GGA-PBEsol run on cubic La3Au3As4 (space group I-43d) (remark: doubtful) finished: directionally averaged hole effective mass (harmonic mean) = 0.698 m_e
PET-MAD-S 1.6+D3(BJ) (machine-learned potential) run on In3GaSe3S (space group P3m1), +3% biaxial strain in the (0001) plane finished: V/N = 28.4 Å^3/atom
GGA-PBEsol run on hexagonal YGaSn (space group P-62m) finished: ΔEf = -0.60 eV/atom
RPBE run on rhombohedral CdHgSe2 (space group R3m), on the lattice of CdHgS2 finished: computed band gap = 0.00 eV
SevenNet-0+D3(BJ) (machine-learned potential) run on tetragonal HfZrO4 (space group P-4m2), -1% biaxial strain in the (001) plane finished: V/N = 11.1 Å^3/atom
PET-MAD-S 1.6 (machine-learned potential) run on antiperovskite La3PbC finished: longitudinal sound speed in the polycrystalline material = 3.965 km s⁻¹, transverse elastic wave velocity in the polycrystal = 2.301 km s⁻¹, Debye temperature (elastic) = 249.9 K
GGA-PBE run on rocksalt TiN, +2% biaxial strain in the (110) plane finished: V/N = 9.9 Å^3/atom; vs experimental value: unstrained TiN (Fm-3m): volume 9.49 Å³/atom (diffraction)
DFT-LDA run on tetragonal Ti3MoRuCo (space group P4mm) finished: magnetization M = 0.00 Bohr magnetons per atom
GGA-PBEsol run on TiMo (space group Cmmm) (remark: doubtful: it includes the strain energy of another functional's geometry) finished: ΔEf = -0.08 eV/atom
DFT-LDA run on ZrWO5 (space group I4mm) finished: V/N = 19.2 Å^3/atom
GGA-PBEsol run on Mn6SiSnC2 (space group P4/mmm), on the lattice of Mn6GaSnC2 finished: DOS within ~0.2 eV of EF = 0.712 states/eV per atom, DOS spin polarization near EF = -37.36 %, largest local magnetic moment (spin contribution) = 1.037 μ_B
TPSS run on cubic HfMo2 (space group Fd-3m) finished: computed band gap = 0.00 eV; vs experimental value: HfMo2 (hP24 (Ni2Mn type), P63/mmc): band gap 0 eV (a metal, no gap)